PET-MAD-S 1.6 (machine-learned potential) predicts that Li2HgSiSe4 in Pmn21 has a formation energy from the elements of -0.85 eV per atom.
DFT (r2SCAN) gives the (10-10) surface of Mg3Y3IrZn2 in P-62m (6.2 Å film) an electron work function of 3.01 eV.
DFT (r2SCAN) gives a Ga-on-Pd substitution (Ga_Pd) in PdSnSe₃ in C2/m, #12 (substituted fraction x = 1/6) (remark: doubtful: it includes the strain energy of another functional's geometry) a substitution energy of 0.36 eV.
DFT (r2SCAN) gives Au substituting for Pt (site 1 of 3) in La2Pt4Al3Si in P-4m2 (1 in 16) a unit cell dimension a of 4.350 Å, a c lattice constant of 10.18 Å, a mean distance between the dopant and its 4 nearest neighbours of 2.573 Å and a ΔV/V (per-atom volumes) of 0.518 %.
AM05 predicts that TaWB2 in Pm has an electronic density of states near the Fermi level (within about 0.4 eV) of 0.332 states/eV per atom.
DFT (PBEsol) gives BaSr₅N₃H₃ in P31m, #157 a bulk modulus B0 of 40 GPa.
Experiment gives PbI2 (P63mc) a band gap of 2.44 eV (nanostructure, 27 nm, band-edge photoluminescence peak wavelength). DFT-LDA gives a Bi-on-Pb substitution (Bi_Pb) in 4H-PbI₂ in P6₃mc, #186 (doped with 12.5% bismuth) (remark: doubtful: the moment doesn't fit the electron count, so bands are partly filled on this k-mesh) a computed widest DOS gap near the Fermi level EF of 1.796 eV and a computed ε(lowest unoccupied) − ε(highest occupied) of 0.000 eV.
PET-OMat-S (machine-learned potential) predicts that CsPbBiCl₆ in P312, #149 has a bulk modulus B0 of 11 GPa.
PET-OMat-S (machine-learned potential) predicts that the (001) surface of Y2AgSe in Cmcm (4.1 Å film) has a surface energy of 0.94 J/m^2.
PET-OMAD-S+D3(BJ) (machine-learned potential) gives the (100) surface plane of RbCa₂Cl₅ in Immm, #71 (slab thickness = 6.3 Å) a surface energy of 0.51 J/m^2.
DFT (r2SCAN) gives an I-on-S substitution (I_S) (next to 1 Ca and 3 Mo) in Chevrel phase CaMo₆S₈ (doped with 6.25% iodine) an electronic density of states near the Fermi level (within about 0.4 eV) of 0.421 states/eV per atom.
hybrid DFT (HSE06) predicts that a slab cut parallel to the (010) plane of Ga (ca. 12 Å thick, outermost gallium exchanged for aluminum) (remark: doubtful) has an electronic density of states near the Fermi level (within about 0.2 eV) of 0.428 states/eV per atom.
DFT (PBEsol) gives the (110) surface plane of MgRuRhSi in F4̄3m, #216 (slab thickness = 10.5 Å) an electron work function of 4.37 eV.
vdW-DF-cx gives the (100) surface plane of Hf₂Au₂In in P4₂/mnm, #136 (slab thickness = 11.2 Å) an electron work function of 3.99 eV.
WC gives the (100) surface of MgLaPd2Al in P4/nmm (12.8 Å film) an electronic density of states near the Fermi level (within about 0.2 eV) of 0.664 states/eV per atom.
hybrid DFT (HSE06) predicts that Ti₂TaW₂Mo₄ in C2/m, #12 has a computed Eg of 0.00 eV.
vdW-DF2 gives an Au-on-Cu substitution (Au_Cu) in SrCu₂O₃ in Cmmm, #65 (substituted fraction x = 1/12) an electronic density of states near the Fermi level (within about 0.4 eV) of 0.295 states/eV per atom.
DFT (r2SCAN) predicts that the (110) surface plane of Sc₃Ru₂Al in P4/mmm, #123 (slab thickness = 9.1 Å) has an electron work function of 4.00 eV.
DFT (r2SCAN) predicts that Pd₂NiF₈ in C2/m, #12 (remark: not the ground state) has an average volume per atom of 12.1 Å³ per atom.
PBEsol+DMFT predicts that Mn₂Ni₄Zn₃ in C2/m, #12 has a maximum long-time d-shell magnetic moment in the paramagnetic phase of 3.264 μB and an instantaneous d-shell moment (maximum over sites) of 3.453 μB.
DFT (PBEsol) gives Fe₇Si in I4/mmm, #139 (remark: without LO-TO splitting) a maximum zone-center phonon frequency (no LO-TO splitting) of 357 cm-1.
DFT (PBEsol) gives a neutral S-on-Se antisite (S_Se) (site 3 of 4) in a sheet of Sn₃GeS₄Se₄ (supercell of 36 atoms) an ionisation energy of 5.96 eV.
DFT (r2SCAN) gives a Lu-on-Zr substitution (Lu_Zr) in m-ZrO₂ (doped with 6.25% lutetium) a net spin magnetization integrated over the cell of 1 μB and a largest local spin magnetic moment μ_spin of 0.109 μB.
PBEsol+DMFT predicts that BaLaFeO₄ in I4mm, #107 has a maximum long-time d-shell magnetic moment in the paramagnetic phase of 4.631 μB and an instantaneous d-shell moment (maximum over sites) of 4.664 μB.
DFT (r2SCAN) predicts that the (100) surface of Cs2IrFCl5 in I4mm (7.1 Å film) has an ionisation energy of 6.11 eV.
DFT (PBEsol) gives a neutral O vacancy (site 6 of 6) in Gd5V2O12 in C2 (38-atom cell) a net spin magnetization integrated over the cell of 74 μB and a largest local spin magnetic moment μ_spin of 6.862 μB.
DFT (r2SCAN) gives an In-on-Mg substitution (In_Mg) in Mg₂C₃ in Pnnm, #58 (substituted fraction x = 1/16) a unit cell dimension a of 5.299 Å, a lattice constant b of 6.436 Å, a c lattice constant of 3.722 Å, a mean distance between the dopant and its 5 nearest neighbours of 2.365 Å and a ΔV/V (per-atom volumes) of 1.328 %.
hybrid DFT (HSE06) predicts that a Mn-on-Ta substitution (Mn_Ta) (site 3 of 4) in Ta₄V₂C₃ in P3m1, #156 (substituted fraction x = 1/16) has an electronic density of states near the Fermi level (within about 0.4 eV) of 0.279 states/eV per atom, a spin polarisation in the vicinity of the Fermi level of 12.30 % and a largest local spin magnetic moment μ_spin of 3.543 μB.
DFT (PBEsol) predicts that Li₃Ag₂Cu in Amm2, #38 has an average volume per atom of 14.8 Å³ per atom.
PET-OMat-S (machine-learned potential) gives the neutral Ba self-interstitial (Baᵢ) in Ba₂Ga₃Si in P6̄m2, #187 (24-atom simulation cell, with respect to the elemental phases) an E_form of 2.61 eV.
DFT (r2SCAN) predicts that Bi substituting for Ti (6-fold site) in LiScTi2O6 in R3 (1 in 8) has a substitution energy of 7.93 eV.
DFT (r2SCAN) predicts that a neutral vacancy on the Mg sublattice (V_Mg) in MgIn₂GeO₆ in R3, #146 (supercell of 40 atoms) has a net spin magnetization integrated over the cell of 2 μB and a largest local spin magnetic moment μ_spin of 0.335 μB.